DFT results

AuCu (Pm-3m) (+2.4% (001) biaxial strain) was studied in LDA (VWN), where its density of states within about 0.2 eV of the Fermi level equals 0.310 states/eV per atom and its mean Fermi velocity equals 10.41 10⁵ m/s.
Cr3Si-type trimolybdenum silicide (uniaxial strain ∥ [001]: -4.5%) was studied in DFT (r2SCAN) (remark: doubtful), where its density of states within about 0.2 eV of the Fermi level equals 0.468 states/eV per atom.
Pt2Sn3 (P2_1/m) (+3% (010) biaxial strain) was studied in DFT (PBEsol), where its density of states within about 0.2 eV of the Fermi level equals 0.352 states/eV per atom, its energy relative to the unstrained cell equals 13.60 meV/atom and its mean in-plane stress, positive in tension equals 3.033 GPa.
Within DFT (PBEsol), YScNb3C4 (Cm) (-2.4% (001) biaxial strain) is found to have a density of states within about 0.2 eV of the Fermi level of 0.329 states/eV per atom, an energy relative to the unstrained cell of 22.90 meV/atom and a mean in-plane stress, positive in tension of -11.96 GPa.
Within DFT-LDA, neptunium diarsenide (NpAs2) (P4/nmm) is found to have a density of states within about 0.2 eV of the Fermi level of 2.415 states/eV per atom, a spin polarisation near the Fermi level of 85.28 % and a largest spin moment on one atom of 2.738 μB. Experiment gives it an ordered moment of 1.45 μB (ZrSiS type, for Np).
YRuPO (P4/nmm) (-0.5% (001) biaxial strain) was studied in hybrid DFT (HSE06), where its density of states within about 0.2 eV of the Fermi level equals 0.195 states/eV per atom.
Within DFT (r2SCAN), Mn2CrGeS6 (R3) (uniaxial strain ∥ [0001]: +1.5%) is found to have a density of states within about 0.2 eV of the Fermi level of 0.211 states/eV per atom, a spin polarisation near the Fermi level of 40.72 % and a largest spin moment on one atom of 3.640 μB.
Within r²SCAN+rVV10, PtRhNiAl3 (P4mm) (uniaxial strain ∥ [110]: -2.4%) is found to have a density of states within about 0.2 eV of the Fermi level of 0.308 states/eV per atom, an energy relative to the unstrained cell of 3.852 meV/atom and a uniaxial stress, positive in tension of -4.065 GPa.
Rh2In3 (P-3m1) was studied in HSE12s, where its density of states within about 0.2 eV of the Fermi level equals 0.517 states/eV per atom.
Sb3Se4 (R-3m) (-2.4% uniaxial strain along [11-20]) was studied in rev-vdW-DF2, where its density of states within about 0.2 eV of the Fermi level equals 0.433 states/eV per atom, its energy relative to the unstrained cell equals -0.185 meV/atom and its uniaxial stress, positive in tension equals 0.094 GPa.
Within DFT (PBEsol), ErZrCo2 (P4/mmm) (remark: doubtful) is found to have a density of states within about 0.2 eV of the Fermi level of 2.064 states/eV per atom.
cubic vanadium nitride (under 12 GPa pressure) was studied in hybrid DFT (HSE06), where its density of states within about 0.2 eV of the Fermi level equals 0.586 states/eV per atom and its mean Fermi velocity equals 6.361 10⁵ m/s.
NaAu5Zn (I-4m2) (with the lattice vectors of SrAu5Zn) was studied in vdW-DF-cx (remark: doubtful: the k-mesh, or the interpolation on it, may be too coarse), where its density of states within about 0.2 eV of the Fermi level equals 0.246 states/eV per atom.
Ni4In3Sn2Sb (P3m1) was studied in OFR2, where its density of states within about 0.2 eV of the Fermi level equals 0.376 states/eV per atom.
Within DFT-LDA, YScGa6 (P4/mmm) is found to have a density of states within about 0.2 eV of the Fermi level of 0.401 states/eV per atom.
MoSe2 (P-3m1) was studied in r²SCAN+D3(BJ), where its density of states within about 0.2 eV of the Fermi level equals 0.402 states/eV per atom and its mean Fermi velocity equals 3.652 10⁵ m/s.
CsCl-type iron monoaluminide was studied in hybrid DFT (HSE06) (remark: doubtful: the cells may be in different spin or electronic states, so their differences needn't come from the stated change), where its density of states within about 0.2 eV of the Fermi level equals 0.787 states/eV per atom, its spin polarisation near the Fermi level equals -85.59 % and its largest spin moment on one atom equals 1.043 μB. In the lab, it shows an ordered moment of 0 μB (for Fe).
MoIr3 (P63/mmc) (+3% uniaxial strain along [1-100], other dimensions held) was studied in DFT (r2SCAN), where its density of states within about 0.2 eV of the Fermi level equals 0.616 states/eV per atom, its energy relative to the unstrained cell equals 23.54 meV/atom and its uniaxial stress, positive in tension equals 16.97 GPa.
AuAl8 (I4/mmm) (-1.5% (100) biaxial strain) was studied in WC, where its density of states within about 0.2 eV of the Fermi level equals 0.328 states/eV per atom.
Within MS0, C40 tantalum disilicide is found to have a density of states within about 0.2 eV of the Fermi level of 0.348 states/eV per atom.
Within DFT (r2SCAN), TaPt3 (Pm-3m) (+2% biaxial strain in the (110) plane, other dimensions held) is found to have a density of states within about 0.2 eV of the Fermi level of 1.260 states/eV per atom, a mean Fermi velocity of 2.490 10⁵ m/s and a mean in-plane stress, positive in tension of 10.92 GPa.
Within DFT (r2SCAN), La3In2Ga (P-3m1) (+0.8% (11-20) biaxial strain) is found to have a density of states within about 0.2 eV of the Fermi level of 0.466 states/eV per atom, an energy relative to the unstrained cell of 1.288 meV/atom and a mean in-plane stress, positive in tension of 0.843 GPa.
ZnMn4Se2Te3 (I-4m2) was studied in DFT (PBEsol), where its density of states within about 0.2 eV of the Fermi level equals 0.391 states/eV per atom, its spin polarisation near the Fermi level equals -42.67 % and its largest spin moment on one atom equals 4.257 μB.
Within DFT (r2SCAN), In5Sn2 (C2/m) (+0.5% uniaxial strain along [100]) (remark: doubtful) is found to have a density of states within about 0.2 eV of the Fermi level of 0.438 states/eV per atom.